First-principles data

With r²SCAN, of the electrons alone, at long wavelengths, we obtain for AgAl5S8 in F-43m a refractive index of 2.440 and a birefringence of 0.000.
Calculations on Bi2InTe3Cl3 in R-3 with HSE06 yield a theoretical electronic band gap of 2.2 eV.
Calculations on BeMnCrS4 in Pnma with r²SCAN yield a formation energy of -1.0 eV per atom.
Calculations on zinc blende aluminum arsenide in F-43m with r²SCAN yield a mass density of 3.70 g/cm³ and a decomposition energy ΔEd (compound minus competing phases) of -627 meV per atom. Measurements on it find a density of 3.76 g/cm³ (zincblende).
With r²SCAN, we obtain for Sc2FeH2 in I4/mmm (NM calculation) a mass density of 4.26 g/cm³, an E_coh per atom of 3.73 eV per atom and a DOS(EF) of 0.529 per eV per atom.
Calculations on Mg2RuZn in F-43m with r²SCAN yield a formation energy of 0.0 eV per atom.
With HSE06, we obtain for scotlandite (lead sulfite) a theoretical electronic band gap of 4.5 eV.
Calculations on CaGa2Ge2 in P-3m1 with r²SCAN yield a magnetic moment per atom of 0.0 μB per atom.
With r²SCAN+U, we obtain for NiCoF6 in P21/c a maximum on-site magnetic moment of 1.70 μ_B, a saturation magnetic polarisation Js of 0.39 T and an energy of the lowest non-ferromagnetic order relative to the ferromagnetic state of 9 meV per magnetic atom.
With r²SCAN, we obtain for Rb3Lu(O2)3 in P63/m a mass density of 4.24 g/cm³, a decomposition energy ΔEd (compound minus competing phases) of 213 meV per atom and an E_coh per atom of 3.89 eV per atom.
Calculations on CsNbCl3 in P63/mmc with GGA-PBE yield a maximum on-site magnetic moment of 1.20 μ_B, a saturation magnetic polarisation Js of 0.00 T and an energy of the lowest non-ferromagnetic order relative to the ferromagnetic state of -155 meV per magnetic atom.
Calculations on zinc metavanadate in I4/mmm with r²SCAN yield a theoretical Eg^dir of 3.10 eV. Experimentally, ZnV2O6 (C2/m) has a smallest direct gap of 2.6 eV (powder, diffuse reflectance).
Calculations on rhombohedral BiFeO3 in R3c with r²SCAN+U fit to orders, Monte Carlo yield a T_N from exchange constants fitted to spin-configuration energies of 545 K. Experimentally, BiFeO3 (R3c) has a Néel temperature of 370 °C (rhombohedrally distorted perovskite).
Calculations on RbInSiSe4 in I-4 with r²SCAN yield an average volume per atom of 32 A^3/atom.
Calculations on CaBeSiO4 in I-4 with HSE06 yield an average volume per atom of 12 A^3/atom.
With r²SCAN+rVV10, we obtain for LiSiAsTe in Pca21 a magnetic moment per atom of 0.0 μB per atom.